orthorhombic Cu3AsS4: theory against experiment

### Density
| source | value | notes |
|---|---|---|
| DFT-r2SCAN | 4.52 g/cm³ | calculated |
| DFT-HSE06 | 4.43 g/cm³ | calculated |
| DFT-PBEsol | 4.605 g/cm³ | calculated |
| r2SCANh | 4.52 g/cm³ | calculated |
| HSE06+D3 | 4.65 g/cm³ | calculated |
| DFT-PBE | 4.338 g/cm³ | calculated |
| HSEsol | 4.6 g/cm³ | calculated |
| r2SCAN+rVV10 | 4.58 g/cm³ | calculated |
| experiment | 4.4 g/cm³ | enargite, specific gravity |

### Lattice thermal conductivity at 300 K
| source | value | notes |
|---|---|---|
| Boltzmann equation in the hybrid HSE06 | 3.78 W/(m K) | calculated |
| DFT-r2SCAN | 4.7 W/(m K) | calculated |
| experiment | 3.02 W/(m K) | thermal conductivity, 300 K |

### Formation energy
| source | value | notes |
|---|---|---|
| DFT-PBE | -0.207 eV/atom | calculated |
| r2SCANh | -0.315 eV/atom | calculated |
| DFT-r2SCAN | -0.283 eV/atom | calculated |
| DFT-PBEsol | -0.241 eV/atom | calculated |
| PBEsol+D3(BJ) | -0.285 eV/atom | calculated |
| HSE06+D3 | -0.28 eV/atom | calculated |
| DFT (LDA) | -0.324 eV/atom | calculated |
| PET-MAD-S 1.6 (machine-learned potential) | -0.308 eV/atom | calculated |
| PET-OMat-S (machine-learned potential) | -0.211 eV/atom | calculated |
| HSEsol | -0.334 eV/atom | calculated |
| DFT-HSE06 | -0.303 eV/atom | calculated |
| r2SCAN+rVV10 | -0.285 eV/atom | calculated |
| PET-OMAD-S (machine-learned potential) | -0.241 eV/atom | calculated |
| experiment | -172.2 kJ/mol, or -0.2231 eV/atom | formation enthalpy, powder, 298 K, EMF |